{"formula": "AgAlSe₂", "sg": "P3m1", "case": "+1% [11̄00] uniaxial strain", "xc": "GGA-PBEsol", "computed smallest direct gap [eV]": 1.017, "measured": "unstrained AgAlSe2 (I-42d): band gap = 2.7 eV (powder, diffuse reflectance)"}
{"formula": "AsNi₅Zr", "sg": "P4/mmm", "xc": "GGA-PBEsol", "volume [Å³/atom]": 12.9}
{"formula": "MgPbHg2S4", "sg": "Cm", "xc": "HSE06", "energy of formation [eV/atom]": -0.58}
{"formula": "HfSi", "sg": "Cmcm", "xc": "r²SCAN", "energy of formation [eV/atom]": -0.85, "measured": "HfSi (Pnma): formation enthalpy = -142 kJ/mol (298 K)"}
{"formula": "AlB₄N₅", "sg": "R3m", "case": "(0001) biaxial strain, ε = -1%", "xc": "HSE06", "computed band gap [eV]": 4.05}
{"formula": "Ga₄ScV₂", "sg": "I4/mmm", "xc": "r²SCAN", "resistivity from phonons at 300 K (in the basal plane) [μΩ cm]": 30.41, "resistivity from phonons at 300 K (along c) [μΩ cm]": 25.55, "electron-phonon coupling constant λ": 0.274, "electrons' mean free path at 300 K [nm]": 6.751}
{"formula": "AlAu₂Zr", "sg": "P4/mmm", "case": "constrained to the Au₂AgAl lattice", "xc": "MS1", "remark": "doubtful", "density of states within about 0.2 eV of the Fermi level [states/eV per atom]": 0.601, "mean Fermi velocity [10⁵ m/s]": 5.565}
{"formula": "Bi3InS6", "sg": "R3m", "xc": "rVV10", "bulk modulus [GPa]": 39}
{"formula": "Al₅C₃N", "sg": "P6₃mc", "case": "+1% [112̄0] uniaxial strain", "xc": "r²SCAN", "volume [Å³/atom]": 11.4, "measured": "unstrained Al5C3N (P63mc): volume = 11.22 Å³/atom (diffraction)"}
{"formula": "AsSSb₃Te₅", "sg": "R3m", "xc": "HSE06", "mean electron mass [m_e]": 0.13}
{"formula": "AsBiPSbTi₄", "sg": "P2/m", "case": "(001) biaxial strain, ε = +1.5%", "xc": "LAK", "density of states within about 0.2 eV of the Fermi level [states/eV per atom]": 0.609}
{"formula": "Lu", "sg": "P6₃/mmc", "xc": "r²SCAN", "lattice constant a [Å]": 3.505, "lattice constant c [Å]": 5.451, "density [g/cm³]": 10.02, "mean distance to the nearest neighbour [Å]": 3.394, "shortest distance from Lu to its first shell of neighbours [Å]": 3.394, "longest distance from Lu to its first shell of neighbours [Å]": 3.505, "measured": "a = 3.505, c = 5.553 Å (hexagonal), density = 9.84 g/cm³ (hcp)"}
{"formula": "NaLi2Sb", "sg": "Fm-3m", "xc": "HSE06", "remark": "without LO-TO splitting", "top optical phonon [cm-1]": 303}
{"formula": "YSc2In3S6", "sg": "C2/m", "xc": "HSE06", "computed smallest direct gap [eV]": 1.738}
{"formula": "ordered Sc₀.₂₅Al₀.₇₅N", "sg": "P3m1", "case": "(0001) biaxial strain, ε = -1%", "xc": "r²SCAN", "computed band gap [eV]": 3.33}
{"formula": "AlN", "case": "+1% axial strain along [0001] at fixed cross-section", "xc": "GGA-PBEsol", "remark": "without LO-TO splitting", "top optical phonon [cm-1]": 703, "measured": "AlN (F-43m): highest zone-centre phonon = 646 cm⁻¹ (film, infrared spectroscopic ellipsometry)"}